Simulation summary

Q: What does DD-r2SCANH give for C4H10Se (P1) (+0.5% biaxial strain in the (010) plane)?
A: The calculated Eg^dir is 6.613 eV.

Task: estimate the r2SCAN+D3(BJ) result for CaCuAuSn2 (#1) (remark: doubtful: it includes the strain energy of another functional's geometry).
Answer: formation energy per atom -0.42 eV atom⁻¹

Task: estimate the GGA-PBEsol result for SnS2 (#227).
Answer: conduction-band effective mass 0.40 m0

Q: What does PET-MAD-S 1.6 (machine-learned potential) give for Y3InS6 (#36)?
A: The bulk modulus K is 67 GPa.

Task: estimate the r2SCAN+D3(BJ)-ATM result for HfZrB4 (#191) ((10-10) plane strained biaxially by -1%).
Answer: electronic density of states near the Fermi level (within about 0.2 eV) 0.097 states/eV per atom, energy relative to the unstrained structure 4.036 meV/atom and average in-plane normal stress (+ tensile, − compressive) -6.596 GPa

Task: estimate the GGA-PBEsol result for Ta3CoAu2Zn6 (#65) (remark: not the ground state).
Answer: net spin moment 0.09 μB per atom

Task: estimate the PET-OMat-S (machine-learned potential) result for Fe4Pt3Ni (#12).
Answer: G_VRH 84.30 GPa, Young's modulus E in the Hill approximation 217.7 GPa, ν (Hill average) 0.291, polycrystalline longitudinal sound velocity 4.599 km/s, polycrystalline shear wave velocity 2.497 km/s and Debye temperature derived from elastic moduli 349.9 K

Q: What does GGA-PBEsol give for BaAl2Ga2O7 (#176) (under 4.5 GPa pressure)?
A: The direction-averaged hole mass mh (harmonic mean) is 2.157 m0.

Task: estimate the r²SCAN result for Fe5Co6Pb (#71).
Answer: electronic density of states near the Fermi level (within about 0.4 eV) 0.367 states/eV per atom, spin polarization near the Fermi level -25.34 % and maximum local spin moment 3.179 μB

Q: What does PET-MAD-S 1.6 (machine-learned potential) give for CsTaCl6 (#148)?
A: The atomic volume is 32.4 Å³/atom.

Q: What does GGA-PBEsol give for Sr2YFe3O9 (#164)?
A: The electronic density of states near the Fermi level (within about 0.4 eV) is 0.336 states/eV per atom, the spin polarization near the Fermi level is -53.93 % and the maximum local spin moment is 2.663 μB.

Q: What does GGA-PBEsol give for SbInO3 (#62)?
A: The conduction-band effective mass is 0.62 m0.

Q: What does r²SCAN give for CuTaVO6 (P1) (remark: not the ground state)?
A: The maximum local spin moment is 0.661 μB.

Q: What does r²SCAN give for Cr3FeCo4 (#139) (remark: doubtful: it includes the strain energy of another functional's geometry)?
A: The formation energy per atom is 0.20 eV atom⁻¹.

Task: estimate the r²SCAN result for SrNiPdSn2 (#129).
Answer: electronic density of states near the Fermi level (within about 0.2 eV) 0.512 states/eV per atom

Task: estimate the GGA-PBEsol result for In4Bi2SeS (#119).
Answer: electronic density of states near the Fermi level (within about 0.2 eV) 0.307 states/eV per atom

Task: estimate the mBJ result for Rb2InBiCl6 (#146) (at the lattice parameters of K2InBiCl6).
Answer: direction-averaged hole mass mh (harmonic mean) 0.379 m0

Task: estimate the rev-vdW-DF2 result for ZnGeSe (#156).
Answer: formation energy per atom -0.08 eV atom⁻¹

Q: What does HSE give for AgCu2Bi4 (#166) (under 6 GPa pressure)?
A: The atomic volume is 22.9 Å³/atom.

Task: estimate the GGA-PBEsol result for Zr3Ga3Al2 (#47) ((100) plane strained biaxially by +1.5%).
Answer: electronic density of states near the Fermi level (within about 0.2 eV) 0.496 states/eV per atom, energy relative to the unstrained structure 4.053 meV/atom and average in-plane normal stress (+ tensile, − compressive) 2.331 GPa

Task: estimate the r2SCAN+D3(BJ) result for C5H10N2Se2 (#15).
Answer: formation energy per atom -0.04 eV atom⁻¹

Task: estimate the Stillinger-Weber (force field) result for Hg4ZnSeTe4 (#160) (+1% [0001] uniaxial strain, lateral dimensions fixed).
Answer: energy relative to the unstrained structure 0.677 meV/atom and applied uniaxial stress (σ > 0 for tension) 0.689 GPa

Task: estimate the r²SCAN result for Hg2Cd5S7 (#119).
Answer: bulk modulus K 60 GPa

Q: What does PBEsol+U give for anatase (TiO2) ((001) plane strained biaxially by +1%)?
A: The atomic volume is 11.7 Å³/atom.
Experiment gives unstrained TiO2 (I41/amd) a volume of 11.17 Å³/atom (diffraction).

Q: What does GGA-PBEsol give for FeSi-type RuGe?
A: The atomic volume is 14.1 Å³/atom.

Q: What does HSE give for Sr2Ca2MgCdP4 (Cm) (+1% uniaxial strain along [100])?
A: The calculated bandgap energy is 1.83 eV.

Task: estimate the PBEsol+SOC result for Fe3Pd4 (#12).
Answer: net spin moment 1.44 μB per atom

Task: estimate the MS0 result for LiCd2GaSe3S (Cm) (Cm order with 67% unlike pairs).
Answer: calculated bandgap energy 1.94 eV

Task: estimate the HSE result for B4NAsSb2 (#38).
Answer: calculated bandgap energy 0.00 eV

Q: What does rev-vdW-DF2 give for BaRh3Cd2 (#191) (remark: doubtful: it includes the strain energy of another functional's geometry)?
A: The formation energy per atom is -0.02 eV atom⁻¹.

Task: estimate the BLYP+D3 result for LuAgS2 (#109) (under 1.5 GPa pressure) (remark: doubtful).
Answer: calculated Eg^dir 2.626 eV

Q: What does SevenNet-0+D3(BJ) (machine-learned potential) give for SnSc2Se2Te2 (#5) (ordered Imm2 structure)?
A: The atomic volume is 27.4 Å³/atom.